antimony telluride [C2/c] by r2SCAN+D4 → formation energy 0.0 eV/atom; vs experimental value: Sb2Te3 (R-3m): formation enthalpy -59.05 kJ/mol (powder, 298 K, EMF with glycerol electrolyte)
Sr3Tm2S6 [R-3c] by hybrid DFT (HSE06) (remark: 4f levels left out) → computed band gap 3.2 eV
RbAgS [Cmcm] by DFT (r2SCAN) → density 4.21 g/cm³, cohesive energy 2.99 eV/atom
Th2BrCl7 [P1] by r2SCAN+rVV10 → formation energy -2.5 eV/atom
zinc silicon phosphide [P-4m2] by r2SCAN+rVV10 → formation energy -0.3 eV/atom; vs experimental value: ZnSiP2 (I-42d): formation enthalpy -123.9 kJ/mol, or -0.321 eV/atom
ThNbAsH [P4/nmm] by DFT (r2SCAN) → volume 18 Å³/atom
NaGaS2 [I-42d] by DFT (r2SCAN) → density 2.86 g/cm³, energy above competing phases -32 meV/atom, cohesive energy 3.59 eV/atom
Dy3ScS6 [R3] by hybrid DFT (HSE06) (remark: 4f levels left out) → computed band gap 3.1 eV
RbAlO2 [P2/m] by DFT (r2SCAN) → formation energy -2.7 eV/atom
Na4CuMn5O10 [C2/m] by DFT (r2SCAN) → formation energy -1.9 eV/atom
TiNbFe3Al [P6_3mc] by DFT (r2SCAN) → computed band gap 0.0 eV
LaMnSbO [P4/nmm] by DFT (PBE) → largest atomic moment 3.61 μB, magnetisation 0.00 T, lead of parallel spins over the best other order -357 meV per magnetic atom; vs experimental value: ordered moment 3.45 μB (for Mn, 1.5 K, neutron powder diffraction)